Computed values

HfRuCoZn [F-43m]; MACE-MPA-0 (machine-learned potential); shear modulus (Hill average): 69.21 GPa; Young's modulus (Hill average): 183.9 GPa; elastic constant C11: 245.9 GPa; elastic constant C12: 145.3 GPa; elastic constant C44: 85.71 GPa; Poisson's ratio (Hill average): 0.329
HfNb3Ti2N6 [P3m1]; PET-OMAD-S (machine-learned potential); shear modulus (Hill average): 144.2 GPa; Young's modulus (Hill average): 367.2 GPa; elastic constant C11: 475.8 GPa; elastic constant C12: 168.2 GPa; elastic constant C13: 161.5 GPa; elastic constant C33: 493.5 GPa
BSi2P [I-42d]; PET-MAD-S 1.6+D3(BJ) (machine-learned potential); shear modulus (Hill average): 86.15 GPa; Young's modulus (Hill average): 211.4 GPa; elastic constant C11: 209.7 GPa; elastic constant C12: 86.71 GPa; elastic constant C13: 87.97 GPa; elastic constant C33: 215.7 GPa
rhombohedral Bi1 F6 K3 [R3]; DFT-PBEsol; shear modulus (Hill average): 10.68 GPa; Young's modulus (Hill average): 28.30 GPa; elastic constant C11: 50.18 GPa; elastic constant C12: 28.07 GPa; elastic constant C13: 19.20 GPa; elastic constant C33: 27.40 GPa
rhombohedral Ge2 Sn3 [R3m]; DFT (LDA); shear modulus (Hill average): 31.58 GPa; Young's modulus (Hill average): 78.95 GPa; elastic constant C11: 96.83 GPa; elastic constant C12: 32.83 GPa; elastic constant C13: 27.32 GPa; elastic constant C33: 104.7 GPa
rhombohedral Al4 P4 S1 Zn1 [R3m]; MACE-MPA-0 (machine-learned potential); shear modulus (Hill average): 39.01 GPa; Young's modulus (Hill average): 101.9 GPa; elastic constant C11: 153.1 GPa; elastic constant C12: 62.82 GPa; elastic constant C13: 48.36 GPa; elastic constant C33: 163.4 GPa
tetragonal Be2 S1 Te1 [I4̄2d]; PET-OMat-S (machine-learned potential); shear modulus (Hill average): 49.51 GPa; Young's modulus (Hill average): 120.0 GPa; elastic constant C11: 118.3 GPa; elastic constant C12: 41.78 GPa; elastic constant C13: 47.40 GPa; elastic constant C33: 115.2 GPa
Mg2Sc2Cu [I4/mmm]; SevenNet-0 (machine-learned potential); shear modulus (Hill average): 15.74 GPa; Young's modulus (Hill average): 43.64 GPa; elastic constant C11: 84.71 GPa; elastic constant C12: 46.68 GPa; elastic constant C13: 58.76 GPa; elastic constant C33: 76.82 GPa
tetragonal Ga2 Sc3 Zn1 [P4/mmm]; PET-OMAD-S (machine-learned potential); shear modulus (Hill average): 43.29 GPa; Young's modulus (Hill average): 110.2 GPa; elastic constant C11: 107.5 GPa; elastic constant C12: 65.16 GPa; elastic constant C13: 69.05 GPa; elastic constant C33: 103.7 GPa
rhombohedral Lu2 N1 [R3̄m]; PET-OMat-S (machine-learned potential); shear modulus (Hill average): 40.91 GPa; Young's modulus (Hill average): 105.2 GPa; elastic constant C11: 179.6 GPa; elastic constant C12: 45.62 GPa; elastic constant C13: 27.76 GPa; elastic constant C33: 174.8 GPa
Rb4AuICl2 [P2/m]; DFT-PBEsol; shear modulus (Hill average): 6.56 GPa; Young's modulus (Hill average): 16.93 GPa; Poisson's ratio (Hill average): 0.290; longitudinal speed of sound in a polycrystal: 2.397 km/s; transverse speed of sound in a polycrystal: 1.304 km/s; elastic Debye temperature: 127.0 K
triclinic Bi1 F12 Mg1 Sb1 [P1]; PET-MAD-S 1.6+D3(BJ) (machine-learned potential); shear modulus (Hill average): 19.73 GPa; Young's modulus (Hill average): 46.83 GPa; highest zone-centre vibration of the computed cell: 692.0 cm⁻¹; energy of mixing from MgBi2F12 and MgSb2F12 in the P-1 structure: 1.606 meV/atom; Poisson's ratio (Hill average): 0.187
cubic Al1 Cu1 Nb1 Ni1 [F4̄3m]; MACE-MPA-0 (machine-learned potential); shear modulus (Hill average): 54.56 GPa; Young's modulus (Hill average): 148.3 GPa; elastic constant C11: 210.4 GPa; elastic constant C12: 157.1 GPa; elastic constant C44: 87.85 GPa; Poisson's ratio (Hill average): 0.359
alpha-calcium difluoride, relaxed from Immm; DFT-r2SCAN; shear modulus (Hill average): 44.92 GPa; Young's modulus (Hill average): 115.7 GPa; elastic constant C11: 171.4 GPa; elastic constant C12: 50.55 GPa; elastic constant C44: 36.78 GPa; vs measured: shear modulus = 42.4 GPa (fluorite, 298 K, isotropic average), Young's modulus = 110 GPa, C11 = 164 GPa (cubic, single crystal, 298 K), C12 = 44 GPa (single crystal, 298 K, adiabatic), C44 = 33.8 GPa (298 K, ultrasonic pulse superposition)
cubic Ca8 Co1 Pt1 [Fm3̄m]; MACE-MPA-0 (machine-learned potential); shear modulus (Hill average): 13.43 GPa; Young's modulus (Hill average): 34.23 GPa; highest zone-centre vibration of the computed cell: 208.3 cm⁻¹; energy of mixing from Ca4Co and Ca4Pt in the Pm-3m structure: 9.047 meV/atom; Poisson's ratio (Hill average): 0.275; longitudinal speed of sound in a polycrystal: 4.018 km/s
AgCu2GaS4 [I-42m]; PET-OMat-S (machine-learned potential); shear modulus (Hill average): 17.80 GPa; Young's modulus (Hill average): 49.34 GPa; elastic constant C11: 88.48 GPa; elastic constant C12: 71.03 GPa; elastic constant C13: 62.71 GPa; elastic constant C33: 81.33 GPa